Computed values

- Mg3BN3 (P63/mmc): QSGW calculated band gap 4.35 eV
- yavapaiite-type BaGe(PO4)2 (C2/m): HSE06 calculated band gap 6.54 eV
- tetragonal Li3PS4 (lithium thiophosphate) (I-42m, #121): HSE06+D3 calculated band gap 3.97 eV
- orthorhombic intermetallic La2PdCu3 (Fmmm, #69): r2SCAN calculated band gap 0.00 eV
- orthorhombic sodium strontium tantalum oxide Na3SrTa4O12 (Amm2, #38): r2SCAN calculated band gap 0.00 eV
- orthorhombic SrCa(CO3)2 (Pmc21, #26): HSE06 calculated band gap 6.35 eV
- orthorhombic Ca5Al6O14 (pentacalcium trialuminate) (Cmc21, #36): HSE06 calculated band gap 5.99 eV
- orthorhombic niobium gallium silicide NbGaSi (Cmcm, #63): r2SCAN calculated band gap 0.00 eV
- monoclinic CaV2O6 (calcium metavanadate) (C2/m, #12): HSE06 calculated band gap 4.12 eV
- CaBe7Sn8Sb16 (I-4): HSEsol calculated band gap 0.60 eV
- tetragonal barium zirconium nitride BaZrN2 (P4/nmm, #129): DD-r2SCANH with spin-orbit coupling calculated band gap 2.33 eV; vs measured: band gap 1.97 eV (polycrystal, optical absorption edge)
- monoclinic lanthanum copper oxide La6Cu6O17 (C2/m, #12): r2SCAN+rVV10 calculated band gap 0.00 eV
- cubic intermetallic Nb3Bi (Pm-3n, #223): HSE06 calculated band gap 0.00 eV; vs measured: band gap 0 eV (A15, a metal, no gap)
- Cs3Tb2Br9 (R-3c): HSE06 (remark: 4f levels left out) calculated band gap 5.11 eV
- hexagonal sodium beryllium arsenide NaBeAs (P63/mmc, #194): HSE06 calculated band gap 1.99 eV
- shortite Na2Ca2(CO3)3: HSE06 calculated band gap 6.66 eV; vs measured: optical gap 6.05 eV (powder, UV cutoff edge in diffuse reflectance)